First-principles data

[GGA-PBE] Fe in Im-3m: N(E) within ~0.2 eV of EF = 0.872 states/eV per atom, mean carrier speed at the Fermi energy = 4.484 10⁵ m/s, spin polarization ratio near the Fermi energy = 45.35 %, largest on-site spin moment = 2.083 Bohr magnetons [observed: ordered moment = 2.2 μB (for Fe, polarized neutron diffraction)]
[TASK] tetragonal GaAl₃N₄ in P4̄m2, biaxial ε∥ = -1.2%, (110) plane (remark: doubtful): hole effective mass (harmonic mean over directions) = 0.738 m0
[r²SCAN] monoclinic CdZn₃S₃Se in Cm, biaxial ε∥ = -0.8%, (001) plane: volume = 22 Å3/atom
[GGA-PBE] monoclinic Ga₃Nb₃N₈ in Pm, biaxial ε∥ = +2%, (100) plane: volume = 15 Å3/atom
[GGA-PBEsol] orthorhombic BaSrNiO₃ in Imm2: formation energy = -2.1 eV/atom
[GGA-PBEsol] monoclinic FeTi₂S₃Se in Cm: lattice constant a = 12.32 angstrom, b lattice parameter = 3.342 angstrom, c = 5.738 angstrom, density = 5.123 g cm⁻³, average nearest-neighbor distance ⟨dNN⟩ = 2.322 angstrom, angle between the a and c axes of the conventional cell = 116.3 degrees
[GGA-PBE] CuGaSi2O6 in C2/c, on the lattice of CuAlSi2O6: calculated bandgap energy = 1.9 eV
[PBE+D3(BJ)] monoclinic Mo₃ReS₈ in Pm, biaxial ε∥ = +0.8%, (001) plane: longest Mo–neighbour distance in the first coordination sphere = 2.445 angstrom, strain along the (001) plane normal = -0.537 %
[HSE] monoclinic MnPSe₃ in C2/m, cell parameters taken from MnPS₃ (remark: doubtful: the step to a band edge, which was taken from another method's bands, may not hold here): calculated minimum direct band gap = 1.707 eV [observed: unstrained MnPSe3 (R-3): band gap = 2.5 eV]
[SevenNet-l3i5+D3(BJ) (machine-learned potential)] tetragonal CaSnO₂ in P4mm: formation energy = -2.0 eV/atom
[GGA-PBE] hexagonal CaNiAl₉ in P6₃/mmc: largest on-site spin moment = 0.000 Bohr magnetons
[GGA-PBEsol] cubic Sn₃ZnO₄ in Pm3̄m: N(E) within ~0.2 eV of EF = 0.239 states/eV per atom